As measured, Ga7Te10 (R32) at ambient pressure has a = 14.323, c = 17.855 Å (diffraction). r2SCAN predicts that Ga7Te10 (gallium telluride) [R32, no. 155] (8 GPa) has an a of 13.54 Å, a c-axis length of 17.13 Å, a theoretical density of 6.457 g/cm3, an avg. NN distance rNN of 2.534 Å, a shortest Te nearest-neighbour distance of 2.514 Å and a longest center-to-vertex distance in the Te coordination polyhedron of 2.617 Å.
r2SCAN gives intermetallic AgCuNiSn [R3m, no. 160] (5 GPa) an a of 4.319 Å, a c-axis length of 21.68 Å, a theoretical density of 9.920 g/cm3, an avg. NN distance rNN of 2.548 Å, a shortest Sn nearest-neighbour distance of 2.495 Å and a longest center-to-vertex distance in the Sn coordination polyhedron of 3.161 Å.
rVV10 predicts that Pt3S4Se2 [P-3m1, no. 164] (under biaxial strain of -1.5% in the (0001) plane) has an a of 3.631 Å, a c-axis length of 15.77 Å, a theoretical density of 8.036 g/cm3, an avg. NN distance rNN of 2.459 Å, a shortest S nearest-neighbour distance of 2.435 Å and a longest center-to-vertex distance in the S coordination polyhedron of 2.445 Å.
When unstrained BN (cubic (fcc), F-43m) is measured, a = 3.615 Å. When unstrained BN (zincblende, F-43m) is measured, the density is 3.45 g/cm³ (experimental, not X-ray). PBEsol predicts that zinc-blende BN (under biaxial strain of -1.5% in the (111) plane) has an a of 3.574 Å, a theoretical density of 3.610 g/cm3, an avg. NN distance rNN of 1.543 Å, a shortest N nearest-neighbour distance of 1.543 Å, a longest center-to-vertex distance in the N coordination polyhedron of 1.563 Å and a strain perpendicular to the (111) plane of 0.249 %.
PBE gives Zn3SeTe2 [Cmc21, no. 36] (under biaxial strain of +3% in the (001) plane) an a of 4.382 Å, a cell length b of 22.71 Å, a c-axis length of 6.875 Å, a theoretical density of 5.149 g/cm3, an avg. NN distance rNN of 2.602 Å and a shortest Te nearest-neighbour distance of 2.650 Å.
As measured, LiBr (Fm-3m) has a = 5.489 Å (X-ray diffraction) and a density of 3.47 g/cm³ (rock salt, 295 K, X-ray density). PBE gives rock-salt LiBr [Fm-3m, no. 225] an a of 5.511 Å, a theoretical density of 3.446 g/cm3, an avg. NN distance rNN of 2.755 Å, a shortest Br nearest-neighbour distance of 2.755 Å and a longest center-to-vertex distance in the Br coordination polyhedron of 2.755 Å.
PBE gives InAuO (indium gold oxide) [Cmme, no. 67] (under biaxial strain of -0.75% in the (001) plane) an a of 6.355 Å, a cell length b of 8.407 Å, a c-axis length of 4.837 Å, a theoretical density of 8.425 g/cm3, an avg. NN distance rNN of 2.154 Å and a shortest In nearest-neighbour distance of 2.395 Å.
PBE gives RuCoCuAl3 [Amm2] (+2.4% uniaxial strain along [100]) an a of 3.079 Å, a cell length b of 4.100 Å, a c-axis length of 12.37 Å, a theoretical density of 6.477 g/cm3, an avg. NN distance rNN of 2.533 Å and a shortest Cu nearest-neighbour distance of 2.564 Å.
In experiments on TiO2 (Pbcn), a = 4.531, b = 5.501, c = 4.906 Å (powder, on the paper's own axes). In experiments on unstrained TiO2 (columbite TiO2-II, Pbcn), the density is 4.33 g/cm³. PBEsol gives columbite TiO2 (+1% uniaxial strain parallel to [001]) an a of 4.519 Å, a cell length b of 5.482 Å, a c-axis length of 4.928 Å, a theoretical density of 4.346 g/cm3, an avg. NN distance rNN of 1.870 Å and a shortest Ti nearest-neighbour distance of 1.870 Å.
When YTaO4 (phase not stated) at ambient pressure is measured, the density is 7.5 g/cm³ (Nb-activated phosphor). PBEsol gives YTaO4 (yttrium tantalum oxide) [P-4m2, no. 115] (10 GPa) an a of 3.505 Å, a c-axis length of 5.215 Å, a theoretical density of 8.655 g/cm3, an avg. NN distance rNN of 2.086 Å, a shortest O nearest-neighbour distance of 2.014 Å and a longest center-to-vertex distance in the O coordination polyhedron of 2.503 Å.
PBE gives Cr3NiAl2C (chromium nickel aluminum carbide) [Fd-3m, no. 227] an a of 10.84 Å.
r2SCAN gives AuAg2CuIn12 [Pmm2] (at 1 GPa) an a of 4.656 Å, a cell length b of 5.948 Å, a c-axis length of 13.88 Å, a theoretical density of 8.011 g/cm3, an avg. NN distance rNN of 2.772 Å and a shortest In nearest-neighbour distance of 2.642 Å.
r2SCAN gives ordered Cd0.2Zn0.8S [P3m1, no. 156] (under biaxial strain of -1% in the (0001) plane) an a of 3.823 Å, a c-axis length of 32.18 Å, a theoretical density of 4.355 g/cm3, an avg. NN distance rNN of 2.343 Å, a shortest S nearest-neighbour distance of 2.318 Å and a longest center-to-vertex distance in the S coordination polyhedron of 2.525 Å.
PBE gives Zr4RuPt3Si4 (zirconium ruthenium platinum silicide) [Pm, no. 6] (+1% uniaxial strain parallel to [010]) an a of 6.618 Å, a cell length b of 3.973 Å, a c-axis length of 7.536 Å, a theoretical density of 9.751 g/cm3, an avg. NN distance rNN of 2.577 Å and a shortest Ru nearest-neighbour distance of 2.431 Å.
PBE predicts that Fe3HgC (iron mercury carbide) [Pm-3m, no. 221] has an a of 3.928 Å, a theoretical density of 10.42 g/cm3 and an avg. NN distance rNN of 2.127 Å.
PBE gives Li8CoO6 (lithium cobalt oxide) [P63cm, no. 185] (+2% uniaxial strain parallel to [0001]) an a of 5.461 Å, a c-axis length of 11.12 Å, a theoretical density of 2.434 g/cm3, an avg. NN distance rNN of 1.903 Å, a shortest O nearest-neighbour distance of 1.747 Å and a longest center-to-vertex distance in the O coordination polyhedron of 2.144 Å.